- FrRbMnF6 (F-43m): GGA-PBEsol volume per atom 19.2 Å3/atom
- TiAlNb2C4 (titanium aluminum niobium carbide) (C2/m, #12): r²SCAN volume per atom 10.6 Å3/atom
- Pd-Au-Cu-Al compound PdAuCu4Al6 (I4/mmm, #139): SevenNet-l3i5 (machine-learned potential) volume per atom 14.1 Å3/atom
- FeCr2Se4 (iron chromium selenide) (C2/m, #12): GGA-PBEsol volume per atom 16.8 Å3/atom
- Sr-La-Ag compound Sr2LaAg6 (P6/mmm, #191): SevenNet-0 (machine-learned potential) volume per atom 26.4 Å3/atom
- RbAlSe2 (rubidium aluminum selenide) (Ama2, #40): r²SCAN volume per atom 35.5 Å3/atom
- Y-Pb compound YPb3 (Pm-3m, #221): optB88-vdW volume per atom 29.6 Å3/atom; vs measured: volume 27.89 Å³/atom (diffraction)
- W2SO5 (P4mm, #99): GGA-PBEsol volume per atom 17.6 Å3/atom